With r²SCAN+rVV10, we obtain for Na2(BH4)Cl (P4/nbm, no. 125) a K0 of 27 GPa.

With HSE06 hybrid DFT, we obtain for Ag2CdSiTeSe3 (Cm, no. 8) a theoretical minimum direct band gap of 1.26 eV.

Calculations on K6PdPt(HSO3)2(SO3)2Cl4 (P1, no. 1) with r2SCAN meta-GGA yield a mass density of 3.00 g/cc, a ΔE vs. competing phases of 60 meV/atom and a cohesive energy per atom of 3.95 eV/atom.

As measured, ZnP2 (P43212) has a density of 3.51 g/cm³ (tetragonal). Calculations on alpha-ZnP2 (P4_32_12, no. 96) with r²SCAN+rVV10 yield a mass density of 3.62 g/cc, a ΔE vs. competing phases of -107 meV/atom and a cohesive energy per atom of 3.24 eV/atom.

With r2SCAN meta-GGA, we obtain for Na8Ba3SrMg4(PO4)8 (P-1, no. 2) a mass density of 3.82 g/cc, a ΔE vs. competing phases of 2 meV/atom and a cohesive energy per atom of 5.33 eV/atom.

Calculations on HgZn34PtTe36 (Pmm2, no. 25) with r2SCAN meta-GGA (remark: the magnetic order is undecided) yield a largest site-resolved magnetic moment of 0.17 Bohr magnetons, a Js of 0.00 T, a magnitude of the spin polarisation of the Fermi-level density of states of 7 % and an energy change from FM to the most stable non-FM ordering of -1 meV per magnetic atom.

With r²SCAN+rVV10, we obtain for Ba2La8Al2As2O3 (I4/mmm, no. 139) a surface energy for the energetically favored orientation and termination of 0.44 J/m² and an electron work function for the energetically most favorable surface orientation and termination of 2.32 eV.

With r2SCAN meta-GGA, we obtain for Ni2SiTe (R3m, no. 160) (remark: the magnetic order is undecided) a largest site-resolved magnetic moment of 0.65 Bohr magnetons, a Js of 0.01 T, a magnitude of the spin polarisation of the Fermi-level density of states of 7 % and an energy change from FM to the most stable non-FM ordering of 1 meV per magnetic atom.

With a Pourbaix diagram (r²SCAN, with tabulated energies of ions and oxides), we obtain for Ti2Os3Si (Immm, no. 71) (pH: 7) a thermodynamic driving force for aqueous decomposition at pH 7 and a potential of 0 V of 1.39 eV/atom, a proportion of atoms other than O and H forming aqueous or gaseous species at 0 V and pH 7 of 17 % and a volume of oxygen-bearing solid decomposition products relative to the original volume at 0 V and pH 7 of 0.7.

Calculations on Hf12Ti35Be (Amm2) with r2SCAN meta-GGA yield an E_form of 0.04 eV/atom.

Calculations on Ni2Ga2Ge (P3m1, no. 156) with r2SCAN meta-GGA yield a net magnetization of 0.00 μ_B/atom.

Measurements on SiC (R3m) find an electron mass of 1 m_e (15R). With r²SCAN, without spin-orbit coupling, over all directions, we obtain for 15R-SiC a conduction-band effective mass of 0.50 m0.